Simulation summary

LiO3 (Imm2); DFT (r2SCAN); volume 9.3 Å³/atom; vs measured: volume 9.78 Å³/atom (diffraction)
ZrRh2Cu (P4/mmm); hybrid DFT (HSE06); theoretical band gap 0.00 eV
Zr2RuHg (P4/mmm); DFT (PBEsol); theoretical band gap 0.00 eV
MnCr2S4 (P-1); DFT-LDA; largest spin moment on one atom 4.067 μB; vs measured: MnCr2S4 (Fd-3m): ordered moment 4.7 μB (for Mn, at 4.2 K, by neutron diffraction)
V3Cu (Cmmm); PET-OMAD-S (machine-learned potential); shear modulus (Hill average) 53.43 GPa; Young's modulus (Hill average) 145.2 GPa; Poisson's ratio (Hill average) 0.359; longitudinal speed of sound in a polycrystal 5.810 km/s; transverse speed of sound in a polycrystal 2.724 km/s; elastic Debye temperature 393.6 K
Mg2CdZn3Te6 (P3m1); PBEsol+D3; volume 29.7 Å³/atom
Sc2MnNbO7 (Cm); DFT (r2SCAN); formation energy -3.10 eV/atom
LaRhH6 (R-3m); DFT (PBEsol); lowest optical phonon at the zone centre (negative if imaginary) 84.27 cm⁻¹
Nb2WSi6 (C222); PBEsol+SOC; density of states within about 0.2 eV of the Fermi level 0.306 states/eV per atom
TlSiS3 (P-31m); vdW-DF3-opt1; lowest optical phonon at the zone centre (negative if imaginary) 24.87 cm⁻¹
Nb3Ru (Pm-3n); DFT (PBEsol); formation energy -0.21 eV/atom
InGa2PAs2 (P3m1); DFT (r2SCAN); formation energy -0.41 eV/atom
CsGaPH (P3m1); DFT (PBEsol); volume 22.2 Å³/atom
Ta2W3Mo4 (P-3m1); DFT (PBEsol); volume 15.9 Å³/atom
GaAl2As3 (I-4m2); WC; theoretical smallest direct gap 1.269 eV
CrMoSi4C6 (P3m1); LAK; density of states within about 0.4 eV of the Fermi level 0.184 states/eV per atom; spin polarisation near the Fermi level 15.81 %; largest spin moment on one atom 2.295 μB